DFT results

crystal, space group, case, theory, remark, result, experimental value
MnP-type platinum silicide, -, +3% biaxial strain in the (100) plane, HISS, -, electronic DOS in a window of about ±0.2 eV centered on the Fermi energy 0.177 states/eV per atom; elastic strain energy 28.77 meV per atom; half-trace of the in-plane stress tensor (compression negative) 10.04 GPa, -
Cu₂As, Fm-3m, -, HSE12, -, electronic DOS in a window of about ±0.2 eV centered on the Fermi energy 0.287 states/eV per atom; average band velocity magnitude at EF 11.07 10⁵ m/s, -
LaCuO3, R-3c, -0.5% biaxial strain in the (10-10) plane, PET-OMAD-S (machine-learned potential), -, elastic strain energy 0.326 meV per atom; half-trace of the in-plane stress tensor (compression negative) -0.967 GPa, -
K2BeGeTe4, I-4, -, SOGGA11, doubtful: it includes the strain energy of another functional's geometry, formation energy from the elements -0.50 eV per atom, -
TiPtAu, I4mm, -, MACE-MPA-0 (machine-learned potential), -, B0 177 GPa, -
WIr2Ga, P4/mmm, -, PBEsol, without LO-TO splitting, highest Γ-point phonon frequency 230 cm⁻¹, -
Sn₄PbSeTe₄, I4mm, -, r²SCAN+rVV10, -, atomic volume 31.5 Å^3/atom, -
HfZr2TiN4, Pmmm, -, r2SCAN, -, electronic DOS in a window of about ±0.2 eV centered on the Fermi energy 0.346 states/eV per atom, -
SrLi₂Na₂P₂, R-3m, -, PBEsol, -, modulus of rigidity (Hill average) 29.52 GPa; Young's modulus (Voigt–Reuss–Hill average) 70.02 GPa; single-crystal elastic constant C11 87.62 GPa; single-crystal elastic constant C12 18.23 GPa; single-crystal elastic constant C13 17.67 GPa, -
InGaYLa, F-43m, -, HSE06, -, single-crystal elastic constant C44 49.30 GPa; Hill-averaged Poisson ratio 0.280; aggregate compressional wave velocity VP 3.892 km s⁻¹; isotropic aggregate VS 2.153 km s⁻¹; elastic-constant Debye temperature TD 238.3 K, -
rutile tin dioxide, -, -1% biaxial strain in the (110) plane, RS-DDH, -, theoretical bandgap energy 3.49 eV, "unstrained SnO2 (P42/mnm): band gap 3.6 eV (300 K, optical)"
HgAg₂GeTe₄, I-4, -, HISS, -, atomic volume 32.0 Å^3/atom, -